compound, space group, lab value, functional, remark, result
Mn1 O3 V1, "R3c, No. 161", -, r2SCAN, -, density 5.013 g/cm³; mean distance to the nearest neighbour 1.934 Å; lattice constant a 5.079 Å
Ge1 O8 Sn2 Zr1, "Pm, No. 6", -, PBEsol, -, density 6.279 g/cm³; mean distance to the nearest neighbour 1.996 Å; lattice constant a 4.706 Å; lattice constant b 3.148 Å; lattice constant c 9.447 Å; β of the conventional cell 90.83 °
Li4 Nb3 O12 Ta1, "R3, No. 146", -, PBE, -, density 5.196 g/cm³; mean distance to the nearest neighbour 1.932 Å; lattice constant a 5.187 Å; lattice constant c 27.96 Å; mean distance from Ta to its 6 nearest neighbours 2.017 Å; mean distance from Nb to its 6 nearest neighbours 2.015 Å
Cr2 Hf1 N8 Ti5, "I4/mmm, No. 139", -, r2SCAN, not the ground state, density 6.763 g/cm³; mean distance to the nearest neighbour 2.076 Å; lattice constant a 4.278 Å; lattice constant c 17.01 Å; mean distance from Ti to its 6 nearest neighbours 2.138 Å; mean distance from Hf to its 6 nearest neighbours 2.154 Å
Se4 Te2 Ti2 Zr1, "C2/m, No. 12", -, r2SCAN+D3(BJ), -, density 5.593 g/cm³; mean distance to the nearest neighbour 2.617 Å; lattice constant a 14.14 Å; lattice constant b 3.689 Å; lattice constant c 9.031 Å; β of the conventional cell 107.2 °
Ca4 O12 S3 Se1, "Pm, No. 6", -, PBE, -, density 3.015 g/cm³; mean distance to the nearest neighbour 1.754 Å; lattice constant a 5.144 Å; lattice constant b 8.434 Å; lattice constant c 6.696 Å; β of the conventional cell 90.40 °
La5Sn3Cl, P63/mcm, "a = 9.603, c = 6.89 Å (diffraction)", r2SCAN, -, density 6.419 g/cm³; mean distance to the nearest neighbour 3.230 Å; lattice constant a 9.657 Å; lattice constant c 6.957 Å; mean distance from Cl to its 8 nearest neighbours 3.166 Å
S3 Se1 Sn4, "Pm-3m, No. 221", -, PBE, -, density 5.281 g/cm³; mean distance to the nearest neighbour 2.945 Å; lattice constant a 5.891 Å; mean distance from Sn to its 6 nearest neighbours 2.945 Å
Fe1 P2 Sc3 Y3, "Amm2, No. 38", -, r2SCAN, -, density 4.533 g/cm³; mean distance to the nearest neighbour 2.764 Å; lattice constant a 3.957 Å; lattice constant b 12.85 Å; lattice constant c 7.483 Å; mean distance from P to its 9 nearest neighbours 2.960 Å
Al1 La1 Ru1, "Imma, No. 74", -, PBE, -, density 7.317 g/cm³; mean distance to the nearest neighbour 2.748 Å; lattice constant a 5.877 Å; lattice constant b 5.910 Å; lattice constant c 6.977 Å; mean distance from Ru to its 6 nearest neighbours 2.748 Å
Cs1 O2 Rb1, "Imm2, No. 44", -, PBEsol, -, density 4.396 g/cm³; mean distance to the nearest neighbour 2.176 Å; mean distance from Cs to its 6 nearest neighbours 2.921 Å; mean distance from Rb to its 6 nearest neighbours 2.879 Å
monoclinic AlGaO3, -, -, PBEsol, -, density 4.758 g/cm³; mean distance to the nearest neighbour 1.808 Å; lattice constant a 12.11 Å; lattice constant b 3.000 Å; lattice constant c 5.718 Å; β of the conventional cell 103.5 °
As3 O16 Sb1 Ta4, "P2, No. 3", -, PBE, -, density 6.625 g/cm³; mean distance to the nearest neighbour 1.892 Å; lattice constant a 5.546 Å; lattice constant b 5.050 Å; lattice constant c 11.87 Å; β of the conventional cell 90.36 °
Si2SeS3, Cm, -, PBE+D3(BJ), -, density 2.607 g/cm³; mean distance to the nearest neighbour 2.171 Å; lattice constant a 11.06 Å; lattice constant b 5.601 Å; lattice constant c 5.462 Å; β of the conventional cell 119.4 °
Co2 Mn1 Ni6 Pd3, "Pm, No. 6", -, PBEsol, -, density 9.928 g/cm³; mean distance to the nearest neighbour 2.472 Å; lattice constant a 5.118 Å; lattice constant b 3.601 Å; lattice constant c 8.075 Å; β of the conventional cell 108.4 °
cubic BTO, -, "density = 6.02 g/cm³ (cubic), a = 4.012 Å (cubic perovskite, above 200 C)", LDA, -, density 6.274 g/cm³; mean distance to the nearest neighbour 2.140 Å; lattice constant a 3.952 Å; mean distance from Ba to its 12 nearest neighbours 2.794 Å
Ag3 Li1, "Fm-3m, No. 225", -, PBEsol, -, density 8.469 g/cm³; mean distance to the nearest neighbour 2.761 Å; lattice constant a 6.376 Å; mean distance from Li to its 8 nearest neighbours 2.761 Å; mean distance from Ag to its 8 nearest neighbours 2.761 Å
In9 La2 Mg1, "P-3m1, No. 164", -, PBE, -, density 6.837 g/cm³; mean distance to the nearest neighbour 3.310 Å; lattice constant a 6.693 Å; lattice constant c 8.361 Å; mean distance from La to its 12 nearest neighbours 3.393 Å; mean distance from Mg to its 12 nearest neighbours 3.324 Å
Ca2Ti2O5S, Amm2, -, PBE, -, density 3.330 g/cm³; mean distance to the nearest neighbour 2.008 Å; lattice constant a 3.634 Å; lattice constant b 8.626 Å; lattice constant c 9.163 Å; mean distance from Ca to its 4 nearest neighbours 2.425 Å
YScAl4N6, Pm, -, r2SCAN, -, density 4.255 g/cm³; mean distance to the nearest neighbour 1.966 Å; lattice constant a 5.397 Å; lattice constant b 3.022 Å; lattice constant c 7.799 Å; β of the conventional cell 91.10 °
As1 Ga1 In1 P1, "I2_12_12_1, No. 24", -, PBE, -, density 4.838 g/cm³; mean distance to the nearest neighbour 2.475 Å; lattice constant a 5.853 Å; lattice constant b 5.857 Å; lattice constant c 11.63 Å; mean distance from In to its 4 nearest neighbours 2.620 Å
Al1 As3 In2, "Cmc2_1, No. 36", -, PBEsol, -, density 5.076 g/cm³; mean distance to the nearest neighbour 2.514 Å; lattice constant a 12.58 Å; lattice constant b 7.266 Å; lattice constant c 6.892 Å; mean distance from In to its 4 nearest neighbours 2.635 Å
Sc3AlN4, P-43m, -, PBEsol, -, density 3.426 g/cm³; mean distance to the nearest neighbour 1.996 Å; lattice constant a 4.727 Å; mean distance from Al to its 4 nearest neighbours 1.943 Å; mean distance from Sc to its 4 nearest neighbours 2.084 Å
Ge2 Hf1 N8 Si2 Zr1, "Pm, No. 6", -, PBE, -, density 5.146 g/cm³; mean distance to the nearest neighbour 1.830 Å; lattice constant a 8.219 Å; lattice constant b 3.147 Å; lattice constant c 8.255 Å; β of the conventional cell 118.2 °